DFT results

Calculations on tetragonal Ag₂CdTiS₄ in I4̄2m, No. 121 with DFT (r2SCAN) yield a field gradient Vzz (Ag) of -2.72 ×10²¹ V/m², a field gradient's asymmetry (Ag) of 0.00, a field gradient Vzz (Cd) of 5.58 ×10²¹ V/m², a field gradient's asymmetry (Cd) of 0.00, a field gradient Vzz (Ti) of 0.92 ×10²¹ V/m² and a field gradient's asymmetry (Ti) of 0.00.

Calculations on monoclinic CoNiIr₂ in C2/m, No. 12 with DFT (r2SCAN) yield an energy of formation of 0.02 eV/atom.

Calculations on MnP-type PdSi with DFT (r2SCAN) yield a reflectance (450 nm) of 50 %, a reflectance (550 nm) of 48 %, a reflectance (633 nm) of 47 % and a reflectance (650 nm) of 46 %.

With DFT (r2SCAN), we obtain for tetragonal Ca₉Al₄ in I4/m, No. 87 a shear modulus of 14.1 GPa, a Young's modulus of 36.4 GPa, a Poisson ratio of 0.29, a density of 1.90 g/cm³, a hydrostatic bulk modulus of 28.8 GPa and a universal anisotropy index of 1.8.

With DFT (r2SCAN), we obtain for Mg3Au4Al7 in C2/m a mean Bader charge (Mg) of 1.61 e, a mean Bader charge (Au) of -3.25 e and a mean Bader charge (Al) of 1.16 e.

Calculations on rhombohedral Li₃Tl₃MnCl₈ in R3̄m, No. 166 with r2SCAN+U+rVV10 yield a mean electron mass of 0.44 m_e.

Calculations on C6H2Cl3I in P21/c with r2SCAN+rVV10 yield a band centre from the valence band top (filled shells, Cl 3p) of -3.32 eV.

Calculations on monoclinic C₆H₉N₃O₅S in Cc, No. 9 with r2SCAN+rVV10 yield a shear modulus of 5.3 GPa, a Young's modulus of 14.7 GPa, a Poisson ratio of 0.39, a density of 1.69 g/cm³, a hydrostatic bulk modulus of 20.4 GPa and a universal anisotropy index of 1.3.

Calculations on tetragonal Cs₂S₂ in P4₁2₁2, No. 92 with r2SCAN+rVV10 yield a volume of 41.1 Å³/atom. In the lab, Cs2S2 (Immm) shows a volume of 43.97 Å³/atom (diffraction).

Calculations on La6SnS5 in C2/m with r2SCAN+rVV10 yield a shear modulus of 41.8 GPa, a Young's modulus of 106 GPa, a Poisson ratio of 0.27, a density of 5.71 g/cm³, a hydrostatic bulk modulus of 77.1 GPa and a universal anisotropy index of 1.8.

Calculations on hexagonal LaNi₄Ga₆ in P6̄m2, No. 187 with DFT (r2SCAN) yield a colour CIELAB (L*) of 79, a colour CIELAB (a*) of 3, a colour CIELAB (b*) of 8 and a colour CIELAB (C*) of 9.

Calculations on monoclinic Tl₂PrNdS₄ in P2/m, No. 10 with r2SCAN+rVV10 shifted to the HSE06 gap (remark: 4f levels left out) yield a calculated onset above band gap of 0.84 eV, an onset of direct absorption at 10 per μm of 3.80 eV, a direct absorption at 589 nm of 0.00 per μm and an efficiency of an ideal solar cell 0.5 μm thick by direct absorption of 3.4 %.

Calculations on orthorhombic CoAu₂Zn₈ in Immm, No. 71 with DFT (r2SCAN) (remark: metallic, and in good metals electrons carry most of the heat) yield a bulk over shear modulus of 3.56, a longitudinal sound speed of 3.87 km/s, a transverse sound speed of 1.75 km/s, a mean sound speed of 1.97 km/s, a Debye temperature of 240 K and a minimum lattice thermal conductivity of 0.69 W/(m K).

With r2SCAN+U, we obtain for tetragonal Ca₃Mn₂CmO₈ in P4mm, No. 99 a plasma frequency of 2.59 eV, a rms Fermi velocity of 7.41 ×10⁵ m/s, a resistivity times mean free path of 58.1 ×10⁻¹⁶ Ω m², a lowest plasma frequency of 0.19 eV, a highest plasma frequency of 3.17 eV and a resistivity times mean free path along best axis of 38.9 ×10⁻¹⁶ Ω m².

Calculations on monoclinic La₂Rh₂Zn in C2/c, No. 15 with DFT (r2SCAN) yield a plasma frequency of 2.60 eV, a rms Fermi velocity of 3.29 ×10⁵ m/s, a resistivity times mean free path of 25.2 ×10⁻¹⁶ Ω m², a lowest plasma frequency of 2.48 eV, a highest plasma frequency of 2.70 eV and a resistivity times mean free path along best axis of 24.1 ×10⁻¹⁶ Ω m².

Calculations on orthorhombic La₄InBiO in Cmcm, No. 63 with r2SCAN+rVV10 yield a plasma frequency of 2.10 eV, a rms Fermi velocity of 2.70 ×10⁵ m/s, a resistivity times mean free path of 32.3 ×10⁻¹⁶ Ω m², a lowest plasma frequency of 1.76 eV, a highest plasma frequency of 2.49 eV and a resistivity times mean free path along best axis of 22.7 ×10⁻¹⁶ Ω m².

Calculations on monoclinic TiSnF₆ in C2/m, No. 12 with r2SCAN shifted to the HSE06 gap yield an onset of direct absorption at 1 per μm of 3.87 eV, a calculated onset above band gap of 0.07 eV, an onset of direct absorption at 10 per μm of 4.04 eV, a direct absorption at 589 nm of 0.00 per μm and an efficiency of an ideal solar cell 0.5 μm thick by direct absorption of 0.1 %.

Calculations on tetragonal Hf₂Al₃ in P4/m, No. 83 with DFT (r2SCAN) yield a mean Bader basin volume (Hf) of 17.5 Å³ and a mean Bader basin volume (Al) of 18.3 Å³.

With r2SCAN+rVV10, we obtain for orthorhombic Ba₂NiRhBi₄ in Amm2, No. 38 a states at the Fermi level of 0.40 per eV per atom.

With hybrid DFT (HSE06), we obtain for FeB-type HfSi a calculated band gap with spin-orbit coupling of 0.00 eV.

Calculations on Ga(IO3)3 in P63 with DFT (r2SCAN) yield an elastic constant (C11) of 80.1 GPa, an elastic constant (C12) of 23.5 GPa, an elastic constant (C13) of 29.4 GPa, an elastic constant (C33) of 36.2 GPa and an elastic constant (C44) of 23.2 GPa.

Calculations on Np-237 Mossbauer data on trigonal RbNaNpCl₆ in P3̄1c, No. 163 with DFT (r2SCAN) yield an isomer shift against NpAl2 (Np) of -5 mm/s.

Calculations on tetragonal Y₅Ru₄Ag in P4/mmm, No. 123 with DFT (r2SCAN) yield a width of hyperbolic range of 0.00 eV and a mean interband ε2 from 800 to 2500 nm of 27.

Calculations on monoclinic La₆AsSe₅ in C2/m, No. 12 with r2SCAN+rVV10 yield a mean interband ε2 from 800 to 2500 nm of 1.8.